Ni3PdSi4 (Pm, monoclinic)
functional: WC
electronic density of states near the Fermi level (within about 0.2 eV): 0.272 states/eV per atom

MgCdNF (P3m1)
functional: DFT (PBEsol)
remark: without LO-TO splitting
highest Γ-point phonon frequency: 562 cm^-1

Ruddlesden–Popper Sn2Ba3O7
functional: DFT (PBE)
ρ: 6.620 g/cc
mean nearest-neighbour (NN) spacing: 2.255 Å
lattice constant a: 4.198 Å
lattice parameter c: 21.67 Å
mean distance between the tin site and the 6 closest atoms: 2.096 Å
measured: a = 4.129, c = 21.46 Å (powder)

LuNbN2Br2, sheet
functional: DFT (PBE)
calculated minimum direct band gap: 0.890 eV

trigonal Se (P3221), -1.6% biaxial strain in the (0001) plane
functional: PET-MAD-S 1.6+D3(BJ) (machine-learned potential)
remark: doubtful: it relaxed to a cell whose proportions differ from the given one's by over 8%
elastic strain energy: 0.680 meV atom⁻¹
average in-plane stress (tensile positive): -0.278 GPa

HfGeSiN4 (Cm, monoclinic), biaxial ε∥ = +2.4%, (001) plane
functional: HSE06@PBE
calculated minimum direct band gap: 2.300 eV

TiInSrO4 (I4mm, tetragonal), pressurized to 5 GPa
functional: DFT (r2SCAN)
electronic density of states near the Fermi level (within about 0.2 eV): 0.266 states/eV per atom

ordered TiCoGe0.5Si0.5 (P-6, hexagonal)
functional: PET-OMat-S (machine-learned potential)
atomic volume: 13 Å^3/atom